Computed values

With r2SCAN, we obtain for MnCoGe (Pnma) a density of 7.951 g/cm³, a mean distance to the nearest neighbour of 2.403 Å, a lattice constant a of 5.910 Å, a lattice constant b of 3.825 Å, a lattice constant c of 6.893 Å and a mean distance from Ge to its 9 nearest neighbours of 2.486 Å. Experiment gives it a = 5.966, b = 3.822, c = 7.059 Å (295 K, X-ray powder diffraction, on the paper's own axes).
With r2SCAN, we obtain for tetragonal As1 Bi1 Ga4 P2 (P-42m, No. 111) a density of 5.532 g/cm³, a mean distance to the nearest neighbour of 2.448 Å, a lattice constant a of 5.716 Å, a lattice constant c of 5.740 Å, a mean distance from As to its 4 nearest neighbours of 2.478 Å and a mean distance from P to its 4 nearest neighbours of 2.415 Å.
Calculations on monoclinic Co2 Pd1 Se4 (C2/m, No. 12) with r2SCAN yield a density of 7.232 g/cm³, a mean distance to the nearest neighbour of 2.400 Å, a lattice constant a of 12.77 Å, a lattice constant b of 3.562 Å, a lattice constant c of 6.135 Å and a β of the conventional cell of 117.2 °.
With r2SCAN, we obtain for monoclinic Cd4 Hg1 S2 Se3 (Cm, No. 8) a density of 5.720 g/cm³, a mean distance to the nearest neighbour of 2.594 Å, a lattice constant a of 14.18 Å, a lattice constant b of 4.281 Å, a lattice constant c of 10.47 Å and a β of the conventional cell of 119.6 °.
With r2SCAN, we obtain for Ti4CO3 (Pm-3m) a density of 5.322 g/cm³, a mean distance to the nearest neighbour of 2.141 Å, a lattice constant a of 4.281 Å, a mean distance from C to its 6 nearest neighbours of 2.141 Å and a mean distance from O to its 6 nearest neighbours of 2.141 Å.
With HSE06, we obtain for monoclinic Cs1 K1 Li1 Sb1 (P2$_1$/m, No. 11) a density of 3.195 g/cm³, a mean distance to the nearest neighbour of 3.191 Å, a lattice constant a of 6.550 Å, a lattice constant b of 6.382 Å, a lattice constant c of 7.744 Å and a β of the conventional cell of 105.1 °.
Calculations on Ba4MnCuSi6 (Fmm2) with r2SCAN (remark: not the ground state) yield a density of 4.457 g/cm³, a mean distance to the nearest neighbour of 2.762 Å, a lattice constant a of 8.422 Å, a lattice constant b of 10.13 Å, a lattice constant c of 14.61 Å and a mean distance from Cu to its 3 nearest neighbours of 2.409 Å.
Calculations on monoclinic Nb1 Ni2 Si4 Ta3 (Cm, No. 8) with r2SCAN yield a density of 10.28 g/cm³, a mean distance to the nearest neighbour of 2.408 Å, a lattice constant a of 8.498 Å, a lattice constant b of 5.021 Å, a lattice constant c of 7.243 Å and a β of the conventional cell of 115.2 °.